DFT results

When ordered Sc0.5Ga0.5N (#166) (at 7.5 GPa) is calculated with DFT (r2SCAN), the calculated electronic band gap is 1.83 eV.
We ran hybrid DFT (HSE06) on AgCuSb (#129) and found that its density of electronic states g(E) within roughly 0.2 eV on either side of the Fermi level is 0.310 states/eV per atom, its polycrystalline shear modulus in the Voigt-Reuss-Hill approximation is 26.70 GPa, its Young's modulus (Voigt–Reuss–Hill average) is 72.31 GPa, its elastic modulus C11 is 107.5 GPa, its elastic modulus C12 is 63.29 GPa and its elastic modulus C13 is 66.74 GPa.
We ran DFT (r2SCAN) on Lu2Se3 (#164) (remark: without LO-TO splitting) and found that its highest optical phonon frequency at Γ is 196 1/cm.
We ran PBEsol+D3(BJ) on CBrN (#59) (remark: without LO-TO splitting) and found that its highest optical phonon frequency at Γ is 2220 1/cm. In experiments on it, the highest zone-centre phonon is 2190 cm⁻¹ (polycrystal, 78 K, Raman).
We ran SevenNet-l3i5+D3(BJ) (machine-learned potential) on ordered Ba0.5Ca0.5F (#166) and found that its ΔHf is -2.92 eV/atom.
When 1T-PtS2 (P-3m1) (-3% biaxial strain in the (10-10) plane) is calculated with HSE06+D3, the mean atomic volume is 17.8 A^3/atom. Experiment gives unstrained PtS2 (P-3m1) a volume of 18.26 Å³/atom (diffraction).
We ran AM05 on ordered GeS0.4Se0.6 (#139) and found that its mean atomic volume is 20.6 A^3/atom.
When zinc-blende ZnSe (-1.5% uniaxial strain along [001]) is calculated with DFT (LDA), the calculated electronic band gap is 1.22 eV. In experiments on unstrained ZnSe (sphalerite, F-43m), the band gap is 2.58 eV (at Γ).
When AlB2N3 (#186) (-0.5% biaxial strain in the (0001) plane) is calculated with PET-OMat-S (machine-learned potential), the mean atomic volume is 7.4 A^3/atom.
We ran HSE12s on Ag3Hg2 (#12) and found that its density of electronic states g(E) within roughly 0.2 eV on either side of the Fermi level is 0.230 states/eV per atom.
We ran DFT-PBEsol on ordered MgGe0.5Si0.5 (#38) (remark: doubtful) and found that its mean magnitude of the group velocity on the Fermi surface is 7.499 10⁵ m/s.
When In2Al2SbAs3 (P-4m2) (-1.5% uniaxial strain along [001]) is calculated with DFT (LDA) (remark: without LO-TO splitting), the highest optical phonon frequency at Γ is 352 1/cm.